Calculated properties

compound & symmetry & system & experiment & functional & remark & result \\
\hline
LiBeN & P21/c & - & - & PBEsol & - & a 4.513 Å; b-axis lattice constant 4.709 Å; cell parameter along the c axis 5.787 Å; density 1.983 g/cm^3; average nearest-neighbour interatomic distance 1.767 Å; ∠(a, c) of the conventional cell 125.3 degrees \\
La5Ni3In2 & I2_13 & - & - & PBE & - & largest local magnetic moment (spin contribution) 0.000 Bohr magnetons \\
Tl2Ga2Se3Te & P3m1 & [11-20] axis strained by +2.4%, remaining dimensions unchanged & - & PBEsol+D3(BJ) & - & computed energy gap 0.00 eV \\
ordered Zr0.5Ti0.5S2 & P-3m1 & -2.4% biaxial strain parallel to (0001) & - & LDA & - & V/N 18.3 A^3/atom \\
NiAl2 & P-3m1 & +1% biaxial strain parallel to (0001) & - & MS2 & - & computed energy gap 0.00 eV \\
Laves phase CsBi2 & Fd-3m & - & - & PBE & - & formation energy from the elements -0.29 eV per atom \\
CuI & P3m1 & -1% biaxial strain in the (0001) plane & unstrained CuI (γ, zincblende, F-43m): electron mass = 0.3 m_e & PBE+D3 & - & electron effective mass m* 0.23 m_0 \\
Co11Pd3 & P3m1 & +2.4% biaxial strain in the (0001) plane & - & PBEsol & - & total magnetic moment per atom 1.43 μB/atom \\
CaSnZr2O6 & P4/mmm & - & - & PBE & doubtful: it includes the strain energy of another functional's geometry & formation energy from the elements -2.72 eV per atom \\
BaTbCr2O6 & P-1 & - & - & PBE+U & - & V/N 12.0 A^3/atom \\
β-Sn3N4 & P63/m & +3% uniaxial strain along [0001], other dimensions held & - & PBE & - & average nearest-neighbour interatomic distance 2.069 Å; d_min(N–first shell) 2.057 Å; longest N bond length in the first coordination shell 2.086 Å \\
CaSn2O5 & Cmcm & - & - & rigid-ion Morse (force field) & - & V/N 14.2 A^3/atom \\
Te2Nb2O9 & Fdd2 & - & - & MACE-MPA-0 (machine-learned potential) & - & min. optical phonon freq. at Γ (imag. as negative) -35.85 cm-1 \\
ordered InSe0.5S0.5 & - & nanosheet, +1.2% equibiaxial in-plane strain & - & PBEsol & - & min. optical phonon freq. at Γ (imag. as negative) 40.68 cm-1 \\
CaZnO2 & R3m & - & - & rigid-ion Morse (force field) & - & C11 111.8 GPa; C12 70.13 GPa; C13 74.63 GPa; C33 203.7 GPa; C44 -4.40 GPa \\
Zn2Sn2C3 & R3m & - & - & optB88-vdW & - & electronic DOS in a window of about ±0.2 eV centered on the Fermi energy 0.151 states/eV per atom \\
CdInAlO4 & R3m & -1% uniaxial strain along [0001] & - & PBE & - & energy relative to the unstrained structure 0.750 meV atom⁻¹; uniaxial tensile stress (negative in compression) -1.796 GPa \\
Ga3Al3N5As & Cm & +1% biaxial strain parallel to (001) & - & PBE & - & longest Ga bond length in the first coordination shell 2.067 Å; lattice strain perpendicular to the (001) planes -0.776 % \\
Ba2TiSnO6 & P4/mmm & -1% biaxial strain parallel to (110) & - & PBE & - & energy relative to the unstrained structure 2.836 meV atom⁻¹; average of the two in-plane principal stresses (tension taken as positive) -3.310 GPa \\
reidite (ZrSiO4) & I41/a & +2% biaxial strain in the (100) plane, other dimensions held & - & PBEsol & - & directional harmonic mean hole mass ⟨1/mh*⟩⁻¹ 1.466 m_0; energy relative to the unstrained structure 11.75 meV atom⁻¹; average of the two in-plane principal stresses (tension taken as positive) 9.665 GPa \\
CrW2CN2 & Amm2 & ε_[100] = +0.5%, uniaxial & - & PBEsol & - & a 2.776 Å; b-axis lattice constant 2.826 Å; cell parameter along the c axis 14.55 Å; density 13.37 g/cm^3; average nearest-neighbour interatomic distance 2.127 Å; d_min(C–first shell) 2.161 Å \\
CsRbBi2F8 & P2/m & - & - & SevenNet-0+D3(BJ) (machine-learned potential) & - & formation energy from the elements -2.60 eV per atom \\
Cs2Ag4Cl4IBr & Pm & - & - & HSE06@PBE & - & computed energy gap 3.38 eV \\
ordered WSe1.5S0.5 & Cm & - & - & HSE06@PBE & - & computed energy gap 1.44 eV \\
ordered Zr0.5Ti0.5O2 & Pc & -1.2% biaxial strain parallel to (010) & - & LDA & - & longest Zr bond length in the first coordination shell 2.192 Å; lattice strain perpendicular to the (010) planes 1.333 % \\
Li6NBr3 & I4/m & initialized in the I4/m phase & - & LDA & - & formation energy from the elements -1.32 eV per atom \\
CoAsP & P2_1 & - & - & GW (G₀W₀@PBE) & - & computed minimum vertical band gap 0.913 eV \\
AlCo & P4/nmm & - & - & PBEsol & - & V/N 12.2 A^3/atom \\
CaIrO3-type Ga2O3 & Cmcm & - & Ga2O3 (C2/m): volume = 10.44 Å³/atom (273 K, diffraction) & WC & - & V/N 9.4 A^3/atom \\
Cr3Pb & Pm-3n & - & - & WC & doubtful & computed energy gap 0.00 eV \\
NbSiC2 & R3m & - & - & PET-OMat-S (machine-learned potential) & - & V/N 12.5 A^3/atom \\
Ruddlesden–Popper Li2La2Ti3O10 & - & pressurized to 8 GPa & - & PET-OMAD-S (machine-learned potential) & - & V/N 10.7 A^3/atom \\